{"compound": "Ca3AuIn2 intermetallic", "space_group": "P4/mmm", "method": "HISS", "calculated band gap [eV]": 0.00}
{"compound": "Mn2CoZn intermetallic", "space_group": "P4mm", "system": "pressurized to 10 GPa", "method": "LAK", "density of states within about 0.2 eV of the Fermi level [states/eV per atom]": 0.791, "mean Fermi velocity [10⁵ m/s]": 2.204, "spin polarisation near the Fermi level [%]": -22.99, "largest spin moment on one atom [μB]": 3.415}
{"compound": "LaYNiCu", "space_group": "Amm2", "method": "r2SCAN", "formation energy [eV per atom]": -0.26}
{"compound": "Hg4As5P3", "space_group": "P1", "method": "r2SCAN", "remark": "doubtful", "static dielectric constant": 18.3}
{"compound": "TiPdGe", "space_group": "P-62m", "method": "PBEsol", "volume [Å³ per atom]": 15.2, "measured": "volume 15.52 Å³/atom (293 K, diffraction)"}
{"compound": "Zn3PbSe2Te2", "space_group": "R3m", "method": "HSEsol", "volume [Å³ per atom]": 28.2}
{"compound": "GaCl2I", "space_group": "P-1", "system": "pressurized to 2 GPa", "method": "HSE06+D3", "lattice constant a [Å]": 6.533, "lattice constant b [Å]": 6.387, "lattice constant c [Å]": 7.031, "density [g/cm³]": 3.859, "mean distance to the nearest neighbour [Å]": 2.245, "shortest distance from Ga to its first shell of neighbours [Å]": 2.125}
{"compound": "SrPtPb3 intermetallic", "space_group": "I4mm", "system": "pressurized to 5 GPa", "method": "HSE06", "density of states within about 0.2 eV of the Fermi level [states/eV per atom]": 0.254}
{"compound": "Ag5Co intermetallic", "space_group": "P4/mmm", "method": "PBEsol", "magnetic moment [μB per atom]": 0.00}
{"compound": "lithium tantalum oxide (Li7TaO6)", "space_group": "R3", "system": "+2.4% [0001] uniaxial strain, lateral dimensions fixed", "method": "r2SCAN+D3(BJ)-ATM", "calculated band gap [eV]": 5.00}
{"compound": "ordered Ge0.3Si0.7", "space_group": "Imm2", "system": "uniaxial strain ∥ [010]: +1%", "method": "PBEsol", "remark": "without LO-TO splitting", "highest zone-center phonon [cm⁻¹]": 492, "measured": "Ge0.3Si0.7 (alloy, Fd-3m): highest zone-centre phonon 499 cm⁻¹ (film, Raman)"}
{"compound": "LaCuS2", "space_group": "P3m1", "system": "+2.25% shear strain between [0001] and [1-100]", "method": "r2SCAN+SOC", "calculated smallest direct gap [eV]": 2.156}
{"compound": "PdAuNiSn2 intermetallic", "space_group": "P3m1", "method": "HSE06", "density of states within about 0.2 eV of the Fermi level [states/eV per atom]": 0.272}
{"compound": "CGe2Pb5", "space_group": "I-42m", "method": "TPSS", "calculated band gap [eV]": 0.00}
{"compound": "NbPt3", "space_group": "P63/mmc", "method": "PBEsol", "remark": "without LO-TO splitting", "highest zone-center phonon [cm⁻¹]": 190}
{"compound": "KMg4Sb3", "space_group": "R-3m", "method": "PET-MAD-S 1.6+D3(BJ) (machine-learned potential)", "elastic constant C44 [GPa]": 23.27, "Poisson's ratio (Hill average)": 0.225, "longitudinal speed of sound in a polycrystal [km/s]": 4.144, "transverse speed of sound in a polycrystal [km/s]": 2.469, "elastic Debye temperature [K]": 263.6}
{"compound": "LiMg2NTe", "space_group": "P4/mmm", "method": "PET-OMAD-S (machine-learned potential)", "bulk modulus [GPa]": 70}
{"compound": "CdSnBiSb", "space_group": "I212121", "method": "PET-OMAD-S (machine-learned potential)", "lowest optical phonon at the zone centre (negative if imaginary) [cm⁻¹]": 23.41}
{"compound": "ZnPd2Al4 intermetallic", "space_group": "Cmmm", "method": "HSE06", "calculated band gap [eV]": 0.00}
{"compound": "tin bismuth selenide (SnBiSe3)", "space_group": "R-3", "method": "rev-vdW-DF2", "lowest optical phonon at the zone centre (negative if imaginary) [cm⁻¹]": 32.05}
{"compound": "Zr2Ni2Sn intermetallic", "space_group": "Cmmm", "system": "(010) plane strained biaxially by +0.75%", "method": "r2SCAN", "density of states within about 0.2 eV of the Fermi level [states/eV per atom]": 0.595, "energy relative to the unstrained cell [meV/atom]": 1.417, "mean in-plane stress, positive in tension [GPa]": 1.707}
{"compound": "Zr3Pb intermetallic", "space_group": "P6_3/mmc", "method": "PET-OMAD-S (machine-learned potential)", "remark": "doubtful: the cell is unstable against strain in DFT", "elastic constant C11 [GPa]": 88.44, "elastic constant C12 [GPa]": 146.0, "elastic constant C13 [GPa]": 65.84, "elastic constant C33 [GPa]": 172.7, "elastic constant C44 [GPa]": 29.48}
{"compound": "ilmenite-type SnCaO3", "system": "(0001) plane strained biaxially by -1%", "method": "PBEsol", "lowest optical phonon at the zone centre (negative if imaginary) [cm⁻¹]": 151.8, "mean electronic relative permittivity": 3.890, "long-wavelength refractive index (mean over directions)": 1.972, "birefringence (extraordinary less ordinary index)": -0.083}
{"compound": "AuAgCo2Ca2Ge4", "space_group": "C222", "method": "optB86b-vdW", "remark": "not the ground state", "density of states within about 0.4 eV of the Fermi level [states/eV per atom]": 0.633, "spin polarisation near the Fermi level [%]": -20.58, "largest spin moment on one atom [μB]": 1.030}